## In6SiS (P-6m2, #187)
GGA-PBEsol results
formation energy: 0.1 eV per atom

## ordered InSe0.5S0.5 (P-6m2, #187)
r2SCAN+D3(BJ) results
remark: doubtful: it includes the strain energy of another functional's geometry
formation energy: -0.7 eV per atom

## Ba2YTaO6 (P4/mmm), +2% uniaxial strain along [110], other dimensions held
GGA-PBEsol results
mean electron effective mass: 0.63 electron masses

## ordered Al0.75In0.25P (P-43m, #215), under biaxial strain of +1% in the (001) plane
GFN1-xTB (tight binding) results
energy relative to the unstrained cell: 1.248 meV/atom
mean in-plane stress, positive in tension: 0.875 GPa

## CsPd2F5 (Imma, #74), under biaxial strain of +1.5% in the (001) plane
PET-MAD-S 1.6 (machine-learned potential) results
volume: 18 Å³ per atom
experiment: unstrained CsPd2F5 (Imma): volume = 17.03 Å³/atom (diffraction)

## K3NiFeO4 (Cmcm, #63)
PBE+U results
volume: 17 Å³ per atom

## PdIrSi2 (P21/m)
MACE-MPA-0 (machine-learned potential) results
bulk modulus: 165 GPa

## SnGe2SiO8 (Cmmm, #65)
MACE-MPA-0+D3(BJ) (machine-learned potential) results
remark: without LO-TO splitting
highest zone-center phonon frequency: 839 cm⁻¹

## Bi4O4Cl3Br (Amm2, #38), under biaxial strain of +1.5% in the (001) plane
vdW-DF2 results
theoretical smallest direct gap: 2.417 eV

## SnGe3Se3Te (P4/mmm)
MACE-MPA-0 (machine-learned potential) results
volume: 25 Å³ per atom

## CsB2C6 (Amm2, #38), uniaxial strain ∥ [010]: +0.8%
GGA-PBE results
lattice constant a: 6.102 Å
lattice constant b: 5.141 Å
lattice constant c: 9.026 Å
density: 2.658 g/cm³
mean distance to the nearest neighbour: 1.664 Å
shortest distance from C to its first shell of neighbours: 1.420 Å

## MgCdZn2O4 (Cm, #8), under biaxial strain of -1% in the (001) plane
GGA-PBE results
hole mass (harmonic mean over directions): 0.584 m_e
energy relative to the unstrained cell: 1.486 meV/atom
mean in-plane stress, positive in tension: -1.471 GPa

## AgCu3Ni2Sn2 (Pm, #6)
SevenNet-l3i5 (machine-learned potential) results
remark: without LO-TO splitting
highest zone-center phonon frequency: 210 cm⁻¹

## Mg2SiO4 (P-3m1, #164), under biaxial strain of -3% in the (10-10) plane
rigid-ion Morse (force field) results
volume: 11 Å³ per atom
experiment: unstrained Mg2SiO4 (Pnma): volume = 10.34 Å³/atom (diffraction)

## Li5InN2Te (P4/mmm, #123)
LDA results
lowest optical phonon at the zone centre (negative if imaginary): 103.2 cm⁻¹

## ScGaO3 (R3c, #161)
r²SCAN results
shear modulus (Hill average): 83.49 GPa
Young's modulus (Hill average): 219.0 GPa
elastic constant C11: 346.2 GPa
elastic constant C12: 175.8 GPa
elastic constant C13: 116.7 GPa

## Li4MoO4 (I4/m, #87)
GGA-PBEsol results
density of states within about 0.2 eV of the Fermi level: 0.286 states/eV per atom
spin polarisation near the Fermi level: 56.28 %
largest spin moment on one atom: 0.432 μB

## ZrMoO5 (Pm)
GGA-PBEsol results
remark: doubtful
mean electronic relative permittivity: 6.323
long-wavelength refractive index (mean over directions): 2.515

## ordered Sc0.25Al0.75N (Cc, #9)
PET-OMAD-S (machine-learned potential) results
formation energy: -1.5 eV per atom

## YAlN2 (R3m)
GGA-PBEsol results
elastic constant C44: -3.62 GPa

## ordered Sn0.25Ge0.75 (P-3m1, #164), under biaxial strain of +1.6% in the (0001) plane
RPBE results
volume: 28 Å³ per atom

## AlB3N3P (Imm2, #44), external pressure of 4.5 GPa
rev-vdW-DF2 results
volume: 10 Å³ per atom

## δ-TiN, uniaxial strain ∥ [110]: +1.5%
LDA results
lowest optical phonon at the zone centre (negative if imaginary): 534.9 cm⁻¹

## CdSnP2 (P3m1), at 3 GPa
GGA-PBE results
lattice constant a: 4.145 Å
lattice constant c: 6.790 Å
density: 4.816 g/cm³
mean distance to the nearest neighbour: 2.499 Å
mean distance from the P site to its 4 nearest neighbours: 2.546 Å
experiment: CdSnP2 (chalcopyrite, I-42d) at ambient pressure: density = 4.853 g/cm³ (X-ray)